DFT results

Q: What does PBE+D3(BJ) give for a two-dimensional structure of In2SeS (P-3m1) (1L) (remark: doubtful)?
A: The E_vac − E_VBM is 6.30 eV.

Q: What does r²SCAN+rVV10 give for the point defect Sn_i⁰ in AuSn2 (Fm-3m) (Sn-rich limit, 24-atom supercell) (remark: doubtful: it includes the strain energy of another functional's geometry)?
A: The formation energy is 2.00 eV.

Q: What does PET-OMat-S+D3(BJ) (machine-learned potential) give for Sc3Al2N5 (Immm)?
A: The bulk modulus is 225 GPa.

Q: What does PBE give for a neutral N vacancy (site 2 of 2) in Sc2AlN3 (Immm) (30-atom cell, from the pure elements)?
A: The formation energy is 3.34 eV.

Task: estimate the r2SCAN result for the (110) surface of RhSb3 (Im-3) (3.3 Å film).
Answer: work function Φ 4.62 eV

Task: estimate the PBE result for the point defect Nb_Ta in CrTaO4 (Cmmm) (1/4 substitution).
Answer: lattice parameter a 6.520 angstrom, lattice constant b 6.638 angstrom, unit-cell parameter c 3.067 angstrom, mean dopant-site bond length (CN = 6) 2.006 angstrom and volume change per atom -0.273 %

Q: What does optB88-vdW give for BiSbBr6 (R3)?
A: The average electron effective mass is 0.68 m₀.

In experiments on bulk ZrN (Fm-3m), the band gap is 0 eV (a metal, no gap).
Task: estimate the PBEsol result for the (1 1 0) face of B1 ZrN (t_film = 11.4 Å).
Answer: calculated E_gap 0.00 eV

In the lab, PbTe (Fm-3m) shows a = 6.462 Å (298 K).
Task: estimate the r2SCAN result for B1 PbTe.
Answer: lattice parameter a 6.537 angstrom

Q: What does PET-OMAD-S (machine-learned potential) give for PtPdSi2 (P21/m)?
A: The lowest q = 0 optical phonon frequency ν_opt (minus sign if imaginary) is 59.19 1/cm.

Q: What does LDA give for TiNiSi2 (Pmn21)?
A: The volume per atom is 12.3 Å³ per atom.

Task: estimate the PBE result for the (0001) surface of dhcp La (P63/mmc) (15.2 Å film).
Answer: surface energy per unit area 0.69 J/m2

Q: What does PBEsol give for the point defect Te_Ge⁰ in GeBiTe2 (R-3m) (supercell size: 28 atoms)?
A: The mean radial displacement of the defect's first coordination shell (positive outward) is 0.137 angstrom and the maximum host-atom displacement is 0.148 angstrom.

Q: What does optB88-vdW give for the (1 1 0) face of MgCdTe2 (I-42d) (t_film = 4.6 Å)?
A: The electron affinity (EA) is 3.16 eV.

Q: What does PBE give for the (11-20) face of 2H-CuGaO2 (P63/mmc) (t_film = 7.6 Å)?
A: The electron affinity (EA) is 4.23 eV.

Task: estimate the LDA result for the point defect P_As⁰ (site 1 of 5) in In6PAs5 (P1) (24-atom simulation cell, with respect to the elemental phases) (remark: doubtful: it includes the strain energy of another functional's geometry).
Answer: formation energy 0.12 eV

Q: What does PBEsol give for the (1 0 0) face of In2TeS (Pmn21) (t_film = 6.3 Å)?
A: The mean NN distance is 2.596 angstrom, the geometric slab thickness excluding atomic radii is 4.814 angstrom and the separation of the closest pair of atoms is 2.373 angstrom.

Task: estimate the PBE result for a neutral Ru vacancy (site 2 of 2) in WMoRu6 (P-6m2) (24-atom cell, from the pure elements) (remark: doubtful: it includes the strain energy of another functional's geometry).
Answer: formation energy 2.42 eV

Q: What does PW91 give for the (101) surface of LaRu2P2 (I4/mmm) (3.8 Å film)?
A: The work function Φ is 4.50 eV.

Q: What does r²SCAN+D3(BJ) give for the (0 1 0) face of Ge3Si (Imm2) (H-terminated 19.6 Å slab)?
A: The electron affinity (EA) is 3.70 eV.

Q: What does AM05 give for Hf4BNO2 (P2/m)?
A: The mean density of states in a window of roughly ±0.4 eV centred on EF is 0.285 states/eV per atom.

Task: estimate the PBEsol result for a two-dimensional structure of Zr2Sn2Se5S3.
Answer: formation energy per atom -0.83 eV per atom

Task: estimate the PBEsol result for the point defect Vac_S⁰ (4-fold site) in covellite CuS (supercell size: 36 atoms).
Answer: mean density of states in a window of roughly ±0.4 eV centred on EF 0.427 states/eV per atom

Q: What does PBE give for the point defect Vac_C⁰ in K2PdC2 (P-3m1) (supercell size: 30 atoms) (remark: doubtful)?
A: The maximum spin magnetic moment on a single atom is 0.583 μB.